| compound | symmetry | case | experimental value | method | remark | volume [Å³/atom] |
|---|---|---|---|---|---|---|
| tetragonal K$_{2}$ZrMoO$_{6}$ | P4/mmm | 2 GPa | - | GGA-PBE | - | 13.4 |
| Ba2BiTaO6 | R-3 | +1% uniaxial strain along [1-100] | - | MACE-MPA-0 (machine-learned potential) | doubtful: the cells may differ in a second way, such as a distortion that only some of them made, so their differences needn't come from the stated change | 16.4 |
| monoclinic GaScN$_{2}$ | Cm | - | - | MACE-MPA-0+D3(BJ) (machine-learned potential) | - | 12.7 |
| monoclinic Sn$_{2}$CGe | Pm | 3 GPa | - | GGA-PBEsol | - | 18.4 |
| NaCl-type MgTe | - | 3 GPa | MgTe (P63mc) at ambient pressure: volume 32.42 Å³/atom (diffraction) | DFT-LDA | - | 24.5 |
| TiSnSi2O8 | P3 | at 4 GPa | - | PET-OMat-S (machine-learned potential) | - | 17.6 |
| tetragonal K$_{2}$TaNbO$_{6}$ | P4mm | uniaxial [100] strain of +0.75% | - | PET-MAD-S 1.6 (machine-learned potential) | - | 13.0 |
| hexagonal WMoSe$_{4}$ | P$\bar{6}$m2 | +2.4% (0001) biaxial strain | - | DFT-LDA | - | 20.1 |
| GaAlO3 | Cm | +2% uniaxial strain along [010] | - | MACE-MPA-0+D3(BJ) (machine-learned potential) | - | 10.2 |
| orthorhombic BaSrTi$_{2}$O$_{6}$ | Pmm2 | - | - | rigid-ion Morse (force field) | doubtful | 12.4 |
| L12 ScIn$_{3}$ | - | - | volume 22.18 Å³/atom (diffraction) | GGA-PBEsol | - | 22.0 |
| rhombohedral GaTaC$_{2}$ | R3m | - | - | MACE-MPA-0 (machine-learned potential) | - | 13.4 |